{"compound": "nickel niobate (NiNb₂O₆)", "space_group": "C2/m", "method": "r2SCAN+U", "remark": "has imaginary modes; without LO-TO splitting", "top optical phonon [cm-1]": 841, "measured": "NiNb2O6 (columbite, orthorhombic, Pbcn): highest zone-centre phonon 882 cm⁻¹ (powder, 300 K, micro-Raman)"}
{"compound": "Mg₂RuO₄", "space_group": "P4₁22", "method": "DFT-r2SCAN", "remark": "without LO-TO splitting", "top optical phonon [cm-1]": 697}